Simulation summary

Formula; Space group; Case; Functional; Remark; Atomic volume [Å^3/atom]; experiment
Ni4Sn3Si; Pm; ε_biax = -1.5% in the (010) plane; PBEsol; -; 15.1; -
SnZnO2; P4mm; -; PBE+D3(BJ); -; 16.0; -
InGaAl2O6; Pm; -; PBEsol; -; 13.5; -
TaNbCo4; F-43m; +1% [001] uniaxial strain; PBE; -; 12.7; -
MgTiGeO5; Amm2; ε_biax = +1.2% in the (010) plane; SevenNet-l3i5 (machine-learned potential); -; 11.5; -
BiInGa2O6; R3; -; SevenNet-l3i5 (machine-learned potential); -; 12.3; -
gamma-TiCu; -; ε_biax = -0.75% in the (110) plane; PET-OMat-S (machine-learned potential); -; 14.2; unstrained TiCu (P4/nmm): volume = 14.22 Å³/atom (diffraction)
Rh2CdGe3; Fmm2; -; AM05; -; 16.2; -
stishovite (SiO2); -; -; PBE; -; 8.0; volume = 7.77 Å³/atom (diffraction)
Zr4PtZn; C2/m; +2% [100] uniaxial strain; PBEsol; -; 19.6; -
Cr2AlB2 MAB phase; -; -; PET-OMat-S (machine-learned potential); -; 9.4; -
Sc2GaAl3N6; Cm; -; PET-OMAD-S+D3(BJ) (machine-learned potential); -; 9.3; -
ZnCdHg2S2Te2; P3m1; ε_biax = +2% in the (0001) plane; Stillinger-Weber (force field); -; 28.5; -
Na2SrSnO4; P-6m2; +0.8% [0001] uniaxial strain; PET-MAD-S 1.6+D3(BJ) (machine-learned potential); -; 15.7; -
HfZrTiN3; P3m1; -; r2SCAN; -; 11.1; -
WMoO6; P4mm; at 3 GPa; PBE; -; 14.1; -
NaMoO2; R-3m; -; r2SCAN; -; 10.3; -
Co2GeSi; P21; -; PBEsol; -; 11.2; -
forsterite (Mg2SiO4); -; +1.6% [100] uniaxial strain; PBEsol; -; 10.5; unstrained Mg2SiO4 (Pnma): volume = 10.37 Å³/atom (diffraction)
KSrVO4; Pnma; ε_biax = +1.5% in the (100) plane; PBE; -; 16.4; unstrained KSrVO4 (Pnma): volume = 15.30 Å³/atom (diffraction)
MoW6Co; P-6m2; -; vdW-DF-cx; -; 15.4; -
Cr3Co3Ir2; P-6m2; ε_biax = +0.8% in the (0001) plane; PET-MAD-S 1.6 (machine-learned potential); -; 11.7; -
Cs2TlNiF6; Fm-3m; -; PBE+U; -; 18.3; -
CuAu-I ordered InGaAs2; P-4m2; -; PBEsol; -; 25.4; -
MgCr2O4; Fd-3m; -; PBE; not the ground state; 10.7; volume = 10.32 Å³/atom (293 K, diffraction)
In2PAs; P-4m2; -; PBEsol; -; 26.8; -
Sc2InAl3Mg3O12; Cm; -; r2SCAN; -; 10.9; -
FeSi; Fm-3m; -; PBE; not the ground state; 13.5; -
TiWO5; Amm2; ε_biax = -1.5% in the (100) plane; PBE; -; 12.9; -
Mg2HfSiO6; R3; -; PBEsol; -; 10.0; -
1T-SnSe2; -; ε_biax = -1% in the (0001) plane; MACE-MPA-0+D3(BJ) (machine-learned potential); -; 25.4; unstrained SnSe2 (P-3m1): volume = 25.73 Å³/atom (diffraction)
Li3Bi; P63/mmc; +0.8% [11-20] uniaxial strain; LDA; -; 19.8; -